## InBiSe3 (P21/m), 2D slab, 1-layer slab
PBEsol+D3 results
remark: doubtful: it includes the strain energy of another functional's geometry
energy of formation: -0.4 eV/atom

## scandium orthoaluminate (C2/m)
DFT (PBE) results
energy of formation: -3.2 eV/atom

## AlIn2As2Sb (Imm2)
DFT (PBE) results
remark: doubtful: it includes the strain energy of another functional's geometry
energy of formation: -0.2 eV/atom

## Nb3TaAl8 (Cm)
PET-OMAD-S (machine-learned potential) results
energy of formation: -0.3 eV/atom

## Al5Ag (P2/m)
PET-OMat-S (machine-learned potential) results
energy of formation: 0.0 eV/atom

## Al3Pd2NiY3 (P-6)
DFT (PBE) results
energy of formation: -0.8 eV/atom

## Cu2Y (Imma)
MACE-MPA-0 (machine-learned potential) results
energy of formation: -0.3 eV/atom

## WTiCN (P3m1)
DFT (PBEsol) results
remark: doubtful: it includes the strain energy of another functional's geometry
energy of formation: -0.8 eV/atom

## CdZnBe2O4 (Pm)
DFT (PBEsol) results
energy of formation: -1.9 eV/atom

## YB2C2 (P4/mbm)
DFT (PBEsol) results
energy of formation: -0.5 eV/atom

## Nb3TaAl4O16 (Immm)
MACE-MPA-0 (machine-learned potential) results
energy of formation: -2.9 eV/atom

## ordered Zr0.5Ti0.5O2 (I-4m2)
DFT (r2SCAN) results
remark: doubtful: it includes the strain energy of another functional's geometry
energy of formation: -3.5 eV/atom
experiment: ZrTiO4 (Pbcn): formation enthalpy = -2024.1 kJ/mol (298 K)

## monoclinic KO3Cl
revTPSS results
remark: doubtful: it includes the strain energy of another functional's geometry
energy of formation: -0.7 eV/atom
experiment: formation enthalpy = -397.7 kJ/mol (298.15 K, National Bureau of Standards evaluation of thermochemical measurements)

## PtPd7Ge4Si4 (Pm)
DFT (r2SCAN) results
remark: doubtful: it includes the strain energy of another functional's geometry
energy of formation: -0.5 eV/atom

## delafossite copper indium oxide (R-3m)
MACE-MPA-0 (machine-learned potential) results
energy of formation: -1.3 eV/atom

## Cu2HgI4 (P-42m)
SCAN results
remark: doubtful: it includes the strain energy of another functional's geometry
energy of formation: -0.4 eV/atom

## NiRuHf2 (P4/mmm)
RPBE results
remark: doubtful: it includes the strain energy of another functional's geometry
energy of formation: -0.6 eV/atom

## B2 AuMg
r2SCAN+D4 results
remark: doubtful: it includes the strain energy of another functional's geometry
energy of formation: -0.6 eV/atom

## WHfN2 (P-6m2)
DFT (r2SCAN) results
energy of formation: -1.0 eV/atom

## VTaN2 (Cm)
revPBE results
remark: doubtful: it includes the strain energy of another functional's geometry
energy of formation: -1.1 eV/atom

## SnNbSe4 (P2/m)
DFT (LDA) results
remark: doubtful: it includes the strain energy of another functional's geometry
energy of formation: -0.5 eV/atom

## ZrTiGeSi3 (C222)
DFT (PBE) results
remark: doubtful: it includes the strain energy of another functional's geometry
energy of formation: -0.5 eV/atom

## Ni2CoFe2 (Cm)
DFT (r2SCAN) results
remark: doubtful: it includes the strain energy of another functional's geometry
energy of formation: 0.0 eV/atom

## WTi (Cmmm)
DFT (PBEsol) results
energy of formation: 0.0 eV/atom

## Ga2In3As4Sb (Imm2)
DFT (r2SCAN) results
remark: doubtful: it includes the strain energy of another functional's geometry
energy of formation: -0.3 eV/atom

## Mo2W2Se6TeS (P3m1)
rVV10 results
remark: doubtful: it includes the strain energy of another functional's geometry
energy of formation: -0.5 eV/atom

## Pd2Ca2Ge (Fdd2)
DFT (PBEsol) results
energy of formation: -0.8 eV/atom

## AlNb2N3 (C2/m)
PET-OMat-S (machine-learned potential) results
energy of formation: -1.0 eV/atom

## Ga3AlLu4O12 (R3)
PBE+D3(BJ) results
remark: doubtful: it includes the strain energy of another functional's geometry
energy of formation: -2.8 eV/atom

## Al2In3NAs4 (R3m)
PET-OMAD-S (machine-learned potential) results
energy of formation: -0.1 eV/atom

## epsilon-SnAg3
PET-MAD-S 1.6 (machine-learned potential) results
energy of formation: 0.0 eV/atom
experiment: formation enthalpy = -18.76 kJ/mol (298.15 K, solid-state EMF at 327-427 K)

## NaRbS3 (Cmc21)
WC results
remark: doubtful: it includes the strain energy of another functional's geometry
energy of formation: -0.8 eV/atom